Q: What does PBEsol give for AlNb₂C MAX phase (+3.6% axial strain in the [112̄0] direction)?
A: The mean atomic volume is 14.5 A^3/atom.

Task: estimate the PBEsol result for Pb₆Se₅ (C2/m, #12).
Answer: mean atomic volume 29.3 A^3/atom

Task: estimate the r2SCAN result for Ru₃V₅ (P4/mmm, #123) (+0.75% equibiaxial strain in (001)).
Answer: mean atomic volume 13.4 A^3/atom

Q: What does SevenNet-l3i5 (machine-learned potential) give for Ni₄Rh (I4/mmm, #139) (+2% equibiaxial strain in (001))?
A: The mean atomic volume is 11.8 A^3/atom.

Task: estimate the SevenNet-l3i5 (machine-learned potential) result for Ti2FeAuCo2Al2 (P-4m2) (-0.75% biaxial strain in the (001) plane) (remark: doubtful: it relaxed to a cell whose proportions differ from the given one's by over 8%).
Answer: mean atomic volume 13.3 A^3/atom

Task: estimate the PBEsol result for Ta2Ru5Co (P4/mmm) (-1.5% biaxial strain in the (100) plane).
Answer: mean atomic volume 13.7 A^3/atom

Q: What does SevenNet-l3i5 (machine-learned potential) give for AuLiSr₂O₄ (P4/mmm, #123)?
A: The mean atomic volume is 14.5 A^3/atom.

Q: What does HISS give for Al₄Ni₂PtCo (I4mm, #107)?
A: The mean atomic volume is 12.2 A^3/atom.

When unstrained GaAs (F-43m) is measured, the volume is 22.59 Å³/atom (diffraction).
Q: What does HSE06 give for wurtzite gallium arsenide (+3% equibiaxial strain in (112̄0))?
A: The mean atomic volume is 23.9 A^3/atom.

Q: What does PET-MAD-S 1.6 (machine-learned potential) give for cubic perovskite TaSrO₃ (Pm3̄m, #221) (+3% equibiaxial strain in (110))?
A: The mean atomic volume is 13.5 A^3/atom.

In the lab, PbSnO3 (Fd-3m) shows a volume of 15.39 Å³/atom (diffraction).
Q: What does PBEsol give for PbSnO3 (I4/mcm)?
A: The mean atomic volume is 13.5 A^3/atom.

As measured, KTaO3 (Pm-3m) has a volume of 12.69 Å³/atom (298 K, diffraction).
Task: estimate the HSE06 result for KTaO₃ (potassium tantalate) (Pm3̄m, #221).
Answer: mean atomic volume 12.7 A^3/atom

Task: estimate the BEEF-vdW result for Au₂YbLiP₂ (P3̄m1, #164).
Answer: mean atomic volume 18.4 A^3/atom

Task: estimate the r2SCAN result for Mg4HfAg5 (P4/mmm).
Answer: mean atomic volume 18.2 A^3/atom

Q: What does PBEsol give for HfLuNO₂ (Imma, #74) (at 2.5 GPa)?
A: The mean atomic volume is 12.4 A^3/atom.

Q: What does r2SCAN give for MoNb₂O₆ (P3̄1m, #162)?
A: The mean atomic volume is 11.3 A^3/atom.

Q: What does OFR2 give for Rh₂MnSb (I4/mmm, #139)?
A: The mean atomic volume is 15.0 A^3/atom.

Task: estimate the r²SCAN+D3(BJ) result for CI₃F (Pnma, #62) (at 4.5 GPa).
Answer: mean atomic volume 25.6 A^3/atom

When unstrained MoB (I41/amd) is measured, the volume is 10.23 Å³/atom (diffraction).
Task: estimate the HSE06 result for orthorhombic molybdenum monoboride (+0.8% axial strain in the [010] direction).
Answer: mean atomic volume 10.2 A^3/atom

Task: estimate the MACE-MPA-0 (machine-learned potential) result for Sc9Al3N2 (P-3m1) (at 8 GPa).
Answer: mean atomic volume 17.3 A^3/atom

Q: What does PBEsol give for AlRbSe₂O₈ (P3̄m1, #164) (at 16 GPa)?
A: The mean atomic volume is 12.3 A^3/atom.

Task: estimate the EAM (force field) result for Cu₅Pt₄Co₃ (P3m1, #156) (+0.75% axial strain in the [112̄0] direction).
Answer: mean atomic volume 12.8 A^3/atom

Task: estimate the PET-OMat-S (machine-learned potential) result for RuNi5Si6 (Pmm2) (remark: doubtful: it relaxed to a cell whose proportions differ from the given one's by over 8%).
Answer: mean atomic volume 11.9 A^3/atom

In the lab, unstrained Ti2O3 (R-3c) shows a volume of 10.44 Å³/atom (diffraction).
Task: estimate the r2SCAN result for corundum-type titanium(III) oxide (-1.5% axial strain in the [11̄00] direction).
Answer: mean atomic volume 10.3 A^3/atom

Task: estimate the vdW-DF3-opt2 result for C₁₄H₁₀B₂Cl₄O₄ (P1̄, #2).
Answer: mean atomic volume 11.6 A^3/atom

Q: What does PET-OMat-S (machine-learned potential) give for WAg₄O₅ (I4/m, #87) (-2% equibiaxial strain in (001))?
A: The mean atomic volume is 14.3 A^3/atom.

Q: What does SG4 give for Mg6Si2NF (Fm-3m) (+0.8% biaxial strain in the (111) plane)?
A: The mean atomic volume is 15.6 A^3/atom.

As measured, MoSi2 (I4/mmm) has a volume of 13.42 Å³/atom (diffraction).
Task: estimate the SevenNet-0 (machine-learned potential) result for beta-molybdenum disilicide.
Answer: mean atomic volume 13.6 A^3/atom

Q: What does HSEsol give for Pd₂PtCo (Pmmm, #47)?
A: The mean atomic volume is 14.1 A^3/atom.

Q: What does LDA give for HfHgN₂ (P3m1, #156)?
A: The mean atomic volume is 13.4 A^3/atom.

Q: What does rev-vdW-DF2 give for BiSe₂ (bismuth diselenide) (C2/m, #12) (-2.4% axial strain in the [010] direction)?
A: The mean atomic volume is 27.4 A^3/atom.

Task: estimate the r2SCAN result for USSe (Pnma) (+0.5% uniaxial strain along [100]).
Answer: mean atomic volume 22.4 A^3/atom